Calculated properties

crystal & symmetry & system & experiment & method & result \\
\hline
Pd6GeSi2 & P31m & As substituting for Si, 1 in 6 & - & PBEsol & lattice constant a 6.572 Å; unit-cell parameter c 3.450 Å; average nearest-neighbor distance at the 9-coordinate dopant site 2.646 Å; relative change in mean atomic volume 0.881 % \\
FeB-type HfSi & Pnma & - & a = 6.889, b = 3.772, c = 5.223 Å (diffraction, on the paper's own axes) & r2SCAN & lattice constant a 6.866 Å; b lattice parameter 3.773 Å; unit-cell parameter c 5.225 Å \\
FeB & - & (001)-oriented film, with a thickness of about 8 Å & - & PBEsol & lattice constant a 2.943 Å; b lattice parameter 5.348 Å; nearest-neighbor distance averaged over all atoms 1.907 Å; thickness t measured between outermost atomic centres 6.885 Å \\
MnNiP & P-62m & selenium incorporated on the phosphorus sublattice (next to 3 Mn and 6 Ni), 11.1% Se doping & - & PBEsol & lattice constant a 5.812 Å; unit-cell parameter c 3.427 Å; average nearest-neighbor distance at the 9-coordinate dopant site 2.346 Å; relative change in mean atomic volume 1.755 % \\
Sc5In2N7 & C2/m & O substituting for N (next to 6 Sc), 1 in 14 & - & PBE & lattice constant a 10.65 Å; b lattice parameter 3.239 Å; unit-cell parameter c 9.709 Å; average nearest-neighbor distance at the 6-coordinate dopant site 2.312 Å; relative change in mean atomic volume -0.169 % \\
InGaSe2 & P-6m2 & germanium incorporated on the gallium sublattice, 12.5% Ge doping & - & PBE+D3(BJ) & lattice constant a 3.917 Å; unit-cell parameter c 16.30 Å; average nearest-neighbor distance at the 4-coordinate dopant site 2.569 Å; relative change in mean atomic volume 0.736 % \\
Cd2SSe & R3m & antimony incorporated on the selenium sublattice, sublattice concentration 1/7 & - & PBE & lattice constant a 4.289 Å; unit-cell parameter c 21.32 Å; average nearest-neighbor distance at the 4-coordinate dopant site 2.773 Å; relative change in mean atomic volume 1.425 % \\
Cd2Zn2S3Te & Pm & - & - & PBEsol & lattice constant a 6.680 Å; b lattice parameter 4.079 Å; unit-cell parameter c 7.030 Å; D_calc 5.022 g/cm^3; nearest-neighbor distance averaged over all atoms 2.402 Å; cell angle beta (conventional cell) 90.58 degrees \\
Ni2TlS2 & I4/mmm & - & a = 3.79, c = 12.77 Å (ThCr2Si2-type tetragonal, 300 K, powder XRD) & PBEsol & lattice constant a 3.717 Å; unit-cell parameter c 12.54 Å; D_calc 7.397 g/cm^3; nearest-neighbor distance averaged over all atoms 2.426 Å; shortest nearest-neighbor distance 2.218 Å \\
YSc4GaN6 & P2/m & oxygen incorporated on the nitrogen sublattice (site 2 of 4), sublattice concentration 1/12 & - & PBEsol & lattice constant a 5.520 Å; b lattice parameter 3.169 Å; unit-cell parameter c 7.846 Å; average nearest-neighbor distance at the 6-coordinate dopant site 2.324 Å; relative change in mean atomic volume -0.254 % \\
GeSi2N4 & Imma & - & - & PBEsol & lattice constant a 5.597 Å; b lattice parameter 5.617 Å; unit-cell parameter c 7.932 Å \\
MnFe2Pd4Ni5 & Pmm2 & cobalt incorporated on the nickel sublattice (next to 4 Fe, 4 Ni and 4 Pd), 20% Co doping & - & PBEsol & lattice constant a 3.625 Å; b lattice parameter 3.659 Å; unit-cell parameter c 11.11 Å; average nearest-neighbor distance at the 12-coordinate dopant site 2.558 Å; relative change in mean atomic volume -0.021 % \\